Benchmark for NaZnSb (P4/nmm)

### Thermal expansion at 300 K
| source | value | notes |
|---|---|---|
| PBEsol, quasi-harmonic to first order | 26 10⁻⁶/K | calculated |
| PBEsol, fully quasi-harmonic | 30.5 10⁻⁶/K | calculated |
| expt. | 31.9 10⁻⁶/K | tetragonal PbClF (Cu2Sb) type, 298 to 868 K, high-temperature synchrotron powder XRD |

### Lattice constant a
| source | value | notes |
|---|---|---|
| r2SCAN | 4.421 Å | calculated |
| PBE | 4.463 Å | calculated |
| PBEsol | 4.396 Å | calculated |
| expt. | 4.42 Å | tetragonal PbClF (Cu2Sb) type, single crystal, 173 K, single-crystal X-ray diffraction |
| expt. | 4.44 Å | diffraction |

### Lattice constant c
| source | value | notes |
|---|---|---|
| PBE | 7.488 Å | calculated |
| PBEsol | 7.399 Å | calculated |
| r2SCAN | 7.427 Å | calculated |
| expt. | 7.49 Å | diffraction |